Fr2LiYI6 (Fm-3m, cubic) by r²SCAN + spin-orbit coupling → r2SCAN E_g w/ SOC 3.20 eV
BaAuZn (C2/m, monoclinic) by r2SCAN → CIELAB lightness 79, CIELAB a* 1, b* coordinate in CIELAB colour space 2, chroma in the CIE L*a*b* colour space 3
Y2ScP2 (P4/mbm) by r2SCAN → average interband ε₂ between 800 and 2500 nm 11
K3La2CeS6 (C2/m) by r²SCAN+rVV10 → m(Ce) 0.99 μB
Pd12Sn3Te (P4/mmm, tetragonal) by r2SCAN → mean Pd Bader volume 16.1 Å^3, mean Sn Bader volume 15.6 Å^3, mean Te Bader volume 19.3 Å^3
RuSbO4 (I4_1md, tetragonal) by r2SCAN → electron occupation of the 4d subshell per ruthenium atom 6.2, normalized first moment of the occupied Ru 4d projected density of states about the VBM -2.64 eV, electron occupation of the 5s subshell per antimony atom 0.8, normalized first moment of the occupied Sb 5s projected density of states about the VBM -9.92 eV, electron occupation of the 5p subshell per antimony atom 1.1, normalized first moment of the occupied Sb 5p projected density of states about the VBM -7.38 eV
Ag2Zn (P-3m1) by r2SCAN → unscreened Drude plasma energy 9.27 eV, lowest principal unscreened plasma frequency 8.68 eV, plasmonic quality factor −ε_1/ε_2 at 633 nm 3.2, solar-weighted absorptance of an optically thick sample 15 %, visible light transmittance of a 10 nm film 43 %, width of the photon-energy range with hyperbolic dispersion 0.00 eV
Sr2AuAl (R3m, rhombohedral) by r²SCAN+rVV10 → bulk modulus under hydrostatic loading 20.7 GPa
C8H12Cl2CuN6 (P21/c) by r²SCAN+rVV10 → C–H nearest-neighbor distance 1.07 angstrom, C–N nearest-neighbor distance 1.32 angstrom, Cu–N nearest-neighbor distance 1.98 angstrom, Cu–Cl nearest-neighbor distance 2.31 angstrom
Nb5WMn4 (P4/mmm, tetragonal) by r2SCAN → ΔH_f 0.0 eV per atom
Bi2InNbO7 (Imma, orthorhombic) by r2SCAN → average electron effective mass 0.66 mₑ
Rb2Hg3ZnF12 (R-3m) by r2SCAN → electron occupation of the 2p subshell per fluorine atom 5.7, band center ε_2p − E_F of occupied F states -2.69 eV
Fe4IrGa (P4/mmm, tetragonal) by r2SCAN → width of the photon-energy range with hyperbolic dispersion 0.00 eV, average interband ε₂ between 800 and 2500 nm 35
MnPd4Au2 (P1, triclinic) by r2SCAN → Mn 3d projected DOS at the Fermi level (states/eV per Mn atom) 0.085, Pd 4d projected DOS at the Fermi level (states/eV per Pd atom) 0.38, Au 5d projected DOS at the Fermi level (states/eV per Au atom) 0.092
BaIr2Zn5 (Immm, orthorhombic) by r2SCAN → absorptive part of the interband relative permittivity at 0.5 eV 59, absorptive part of the interband relative permittivity at 0.75 eV 33, absorptive part of the interband relative permittivity at 1 eV 23, absorptive part of the interband relative permittivity at 1.25 eV 21, absorptive part of the interband relative permittivity at 1.5 eV 23, absorptive part of the interband relative permittivity at 2 eV 17
CsNaBe2F6 (C2/c) by r2SCAN → effective electron mass at 8° to the [10−1] direction 0.57 mₑ, effective electron mass m*_e (⊥ to that direction) 0.56 mₑ
Ca2Cu4Zn3Al (P-4m2, tetragonal) by r2SCAN → density of states at the Fermi level 0.50 per eV per atom
KAuH2F8 (C2/m, monoclinic) by HSE06 → calculated min. direct gap 4.38 eV, calculated E_g^SOC 4.37 eV, calculated direct gap E_g,dir with spin-orbit coupling included 4.37 eV
Cs2LiPuBr6 (P-3m1) by r²SCAN+rVV10 → electron DOS effective mass 20 mₑ, effective density of states in the conduction band at room temperature 2.3e+21 per cm³, energy separation to the next conduction band of the same spin 0.00 eV, hole density-of-states effective mass 23 mₑ, effective density of states at the valence band edge at room temperature 2.7e+21 per cm³, splitting between the top valence band and the next same-spin band 0.15 eV
KNaTlI3 (P2_1/m, monoclinic) by r²SCAN+rVV10 → normalized first moment of the occupied I 5p projected density of states about the VBM -1.30 eV
Cr2Co21B6 (Fm-3m, cubic) by r2SCAN → mean Cr Bader volume 10.3 Å^3, mean Co Bader volume 10.3 Å^3, mean B Bader volume 7.4 Å^3
Cu2CoGaO4 (P-3m1, trigonal) by r²SCAN+U shifted to the HSE06 gap → refractive index extrapolated to infinite wavelength 2.48, electronic part of the relative permittivity (ε_el) 6.14, 589 nm refractive index 2.69, birefringence Δn at long wavelengths 0.217, Δn at 589 nm 0.299, photon energy at which the direct absorption coefficient reaches 1 μm⁻¹ 3.13 eV
Gd (R-3m, rhombohedral) by r2SCAN → mean atomic volume 34 Å³ per atom; vs lab value: Gd (P63/mmc): volume 33.05 Å³/atom (106 K, diffraction)
RbK2AsBr6 (R3) by HSE06 → calculated min. direct gap 3.99 eV, calculated E_g^SOC 3.84 eV